Calculations on gray antimony (Sb) (-2% biaxial strain in the (0001) plane) with SevenNet-0 (machine-learned potential) yield a volume of 32 A^3/atom. Measurements on unstrained Sb (R-3m) find a volume of 30.20 Å³/atom (diffraction).

With DFT (LDA), we obtain for BiTeCl (space group P63mc) (remark: without LO-TO splitting) a highest Γ-point phonon frequency of 200 cm-1.

With hybrid DFT (HSE06), we obtain for a 2D form of HfSSe a theoretical energy band gap of 1.6 eV.

With DFT-PBEsol, we obtain for BaSrTi2O6 (space group Imm2) (+1.2% uniaxial strain along [100]) a strain energy of 1.257 meV per atom and an axial stress under uniaxial loading (tensile positive) of 2.843 GPa.

With GFN1-xTB (tight binding), we obtain for NbW3S3Se5 (space group Pm) a compression modulus of 57 GPa.

Calculations on SnGe5N8 (space group F-43m, No. 216) (+1.6% uniaxial strain along [001], other dimensions held) with DFT-PBE (remark: doubtful) yield a reciprocal of the direction-averaged inverse hole effective mass of 0.960 m0.

With SevenNet-0 (machine-learned potential), we obtain for RbLiTa2O6 (space group Pmm2, No. 25) a compression modulus of 136 GPa.

Calculations on Hf2SSe2Te (space group P3m1, No. 156) (+3.38% shear strain between [11-20] and [0001]) with DFT-PBE (remark: doubtful) yield a density of electronic states g(E) within roughly 0.2 eV on either side of the Fermi level of 0.162 states/eV per atom.

With CHGNet 0.3.0 (machine-learned potential), we obtain for Ba2Ti2Fe2As4O (space group I4/mmm, No. 139) (+2.4% biaxial strain in the (001) plane) a volume of 21 A^3/atom. Experimentally, unstrained Ba2Ti2Fe2As4O (I4/mmm) has a volume of 20.16 Å³/atom (298 K, diffraction).

With PBE+D3(BJ), we obtain for Nb4SSe7 (space group P3m1, No. 156) (-1% biaxial strain in the (0001) plane) (remark: doubtful) a density of electronic states g(E) within roughly 0.4 eV on either side of the Fermi level of 0.685 states/eV per atom.

Calculations on WMoTe4 (space group P-6m2, No. 187) with hybrid DFT (HSE06) yield a theoretical energy band gap of 1.2 eV.

With DFT-PBEsol, we obtain for In2Ga3As5 (space group R3m) (on the lattice of In2Ga3P5) a lowest q = 0 optical phonon frequency ν_opt (minus sign if imaginary) of 18.46 cm-1.

Calculations on Ni2GeSi (space group Pmn21, No. 31) (on the lattice of Pd2GeSi) with SCAN yield a density of electronic states g(E) within roughly 0.2 eV on either side of the Fermi level of 0.390 states/eV per atom.

Calculations on Fe3Co2 (space group I4/mmm, No. 139) (+0.75% biaxial strain in the (001) plane) with DFT-PBEsol yield a magnetic moment per atom of 2.3 μB per atom.

Calculations on wurtzite zinc telluride (-1.5% biaxial strain in the (0001) plane) with DFT-PBEsol yield a volume of 27 A^3/atom. When unstrained ZnTe (P63mc) is measured, the volume is 27.59 Å³/atom (diffraction).

With GW (G₀W₀@PBE), we obtain for NaBiHf2O6 (space group P4/mmm, No. 123) (at 20 GPa) a theoretical energy band gap of 3.3 eV.

Calculations on Ge4SSe3 (space group Pm, No. 6) (-2.4% biaxial strain in the (001) plane, other dimensions held) with rev-vdW-DF2 (remark: doubtful: the gap is so narrow that the bands may be inverted) yield a reciprocal of the direction-averaged inverse hole effective mass of 0.284 m0.

Calculations on GaAlO3 (space group Cm, No. 8) with DFT-PBEsol yield a d_min(Al–first shell) of 1.781 angstrom and a d_max from Al to its first coordination shell of 2.004 angstrom.

Calculations on LuBiTa2Se8 (space group Cm, No. 8) with DFT (r2SCAN) (remark: doubtful: it includes the strain energy of another functional's geometry) yield a ΔEf of -0.8 eV/atom.

With MACE-MPA-0 (machine-learned potential), we obtain for Sn4S5Se3 (space group Cm, No. 8) (Cm order with 46% unlike pairs) (remark: doubtful: it includes the strain energy of another functional's geometry) a relative energy vs. the Cm ordering with 33% heteroatomic pairs of 4.581 meV per atom.

Calculations on AgZn (space group R-3m, No. 166) with DFT-PBEsol yield a density of electronic states g(E) within roughly 0.2 eV on either side of the Fermi level of 0.270 states/eV per atom and an average Fermi velocity of 12.44 10⁵ m/s.

Calculations on rock-salt niobium nitride with DFT (r2SCAN) (remark: doubtful: it includes the strain energy of another functional's geometry) yield a ΔEf of -1.2 eV/atom. Measurements on NbN (phase not stated) find a formation enthalpy of -56.2 kcal/mol (298 K).

With DFT-PBEsol, we obtain for rutile tin dioxide a theoretical lowest direct bandgap of 0.876 eV. Experimentally, it has a band gap of 3.5 eV (n-type electrode).

With MACE-MPA-0 (machine-learned potential), we obtain for Ni4TiSiO8 (space group F-43m, No. 216) a compression modulus of 174 GPa.

Calculations on Ga2PAs (space group P3m1, No. 156) (+2.4% biaxial strain in the (0001) plane, other dimensions held) with MACE-MPA-0+D3(BJ) (machine-learned potential) yield a lowest q = 0 optical phonon frequency ν_opt (minus sign if imaginary) of 80.43 cm-1.

Calculations on Lu4Bi3P (space group Pm-3m, No. 221) with PET-MAD-S 1.6 (machine-learned potential) yield an isotropic aggregate VP of 3.313 km/s, a polycrystalline transverse sound velocity of 1.922 km/s and a Debye characteristic temperature from elastic data of 211.4 K.

Calculations on ScGaN2 (space group Pmc21, No. 26) with PET-OMat-S (machine-learned potential) yield a ΔEf of -1.1 eV/atom.

Calculations on BiSbTe3 (space group R3m) with PBE+D3(BJ) yield a volume of 33 A^3/atom.

Calculations on C15 HfV2 with DFT-PBE yield a ΔEf of 0.0 eV/atom.

Calculations on gray tin (tin) with DFT-PBEsol yield a crystallographic density Dx of 5.683 g/cm^3, a mean nearest-neighbour (NN) spacing of 2.824 angstrom, a cell length a of 6.523 angstrom and an average distance from the Sn site to its 4 nearest neighbors of 2.824 angstrom. Experiment gives it a density of 5765 kg/m³ (α-Sn, 274 K) and a = 6.504 Å (cubic).

Calculations on orthorhombic Ag3Sn (-1.6% biaxial strain in the (001) plane) with DFT-PBEsol yield a volume of 18 A^3/atom. In experiments on unstrained Ag3Sn (Pmmn), the volume is 18.49 Å³/atom (diffraction).

With DFT-PBEsol, we obtain for VSi5C6 (space group P-4m2, No. 115) (at 2.5 GPa) a relative volume variation of -1.118 %.